| formula | space group | system | measured | functional | remark | result |
|---|---|---|---|---|---|---|
| cubic Laves phase YRh2(331) surface | - | - | - | r²SCAN | - | surface energy γ 1.89 J m-2 |
| inverse spinel NiFe2O4 | Imma | - | NiFe2O4 (alloy, Fd-3m): formation enthalpy = -1071 kJ/mol (298.15 K, assessed experimental thermochemistry) | r²SCAN | - | ΔH_f -1.59 eV per atom |
| Li2MgO2 | P-3m1 | - | - | r²SCAN | - | ρ 2.77 g cm⁻³; formation energy ΔE_cp relative to the most competing phases 29 meV/atom; cohesive energy (E_coh) 4.46 eV per atom |
| HgP6ON10 | C2/m | - | - | r2SCAN+rVV10 | - | volume 10.9 Å³ per atom |
| Cs3NaCd4Te6 | F222 | - | - | r2SCAN+rVV10 | - | shear modulus μ 9 GPa; E 22 GPa |
| PrSiC6 | P6/mmm | - | - | r2SCAN+D4 | 4f moments left out | magnetic moment per atom 0.00 μB per atom |
| Ti21N23 | P4/mmm | - | - | PBEsol | - | ρ 5.29 g cm⁻³; formation energy ΔE_cp relative to the most competing phases 28 meV/atom; total density of states (TDOS) at E_F 0.42 per eV per atom |
| Sc4Os3In(010) surface | Cmmm | - | - | r²SCAN | - | surface energy γ 1.80 J m-2 |
| RuP4O11 | P-1 | - | - | r2SCAN+rVV10 | - | ΔH_f -1.97 eV per atom |
| Ti9O2N8 | C2/m | (10-3) surface | - | r²SCAN | - | surface energy γ 1.35 J m-2 |
| Y11Ga20TiO48 | F222 | - | - | PBEsol | - | shear modulus μ 83 GPa; E 213 GPa |
| FePt2Cu | P4/mmm | - | density = 15.6 g/cm³ (tulameenite, calculated from lattice constants, X-ray cell) | r²SCAN | - | ρ 15.47 g cm⁻³; formation energy ΔE_cp relative to the most competing phases 22 meV/atom; cohesive energy (E_coh) 5.27 eV per atom; total density of states (TDOS) at E_F 0.29 per eV per atom |
| MgMnW3N5 | Cm | element: N | - | r2SCAN, initial state alone | - | average N 1s binding energy in the initial-state approximation 397.88 eV; span of 1s core-level energies over all nitrogen sites without final-state effects 2.05 eV |
| Na2Li3Fe5O10 | Pna2_1 | - | - | r2SCAN+U+rVV10 | - | K_0 85 GPa |
| Cr2Zr2TiO12 | C2/c | - | - | r²SCAN | - | volume 18.1 Å³ per atom |
| ScAl3C3 | Pnma | - | ScAl3C3 (P63/mmc): volume = 11.68 Å³/atom (diffraction) | r2SCAN+rVV10 | - | volume 11.5 Å³ per atom |
| TiVO4 | P42/m | - | - | HSE06 | - | calculated minimum direct band gap 1.75 eV |
| Cu2Al4S7 | C2 | Ni substitutional on Cu | - | the study of a defect (r2SCAN, along one configuration coordinate) | - | width of the acceptor-related luminescence band at room temperature 0.28 eV; total Huang-Rhys (HR) factor of the defect centre 5.7 |
| ScP2O2N3 | P21/c | (100) surface | - | r²SCAN | - | surface energy γ 1.20 J m-2 |
| CuInSe2 | Cmmm | - | CuInSe2 (I-42d): formation enthalpy = -200 kJ/mol, or -0.52 eV/atom | r2SCAN+rVV10 | - | ΔH_f -0.47 eV per atom |
| K2Li4SrGe24P24 | P4/m | - | - | r²SCAN | - | K_0 28 GPa |
| Li7CuAl8O16 | R-3m | - | - | HSE06 | - | ρ 3.70 g cm⁻³; formation energy ΔE_cp relative to the most competing phases 44 meV/atom |
| Ni3IrPt6B | Cmcm | - | - | r²SCAN | - | shear modulus μ 55 GPa; E 153 GPa |
| SrPdSnSe2S2 | P4/nbm | - | - | r²SCAN | - | ρ 4.75 g cm⁻³; formation energy ΔE_cp relative to the most competing phases 26 meV/atom; cohesive energy (E_coh) 3.87 eV per atom |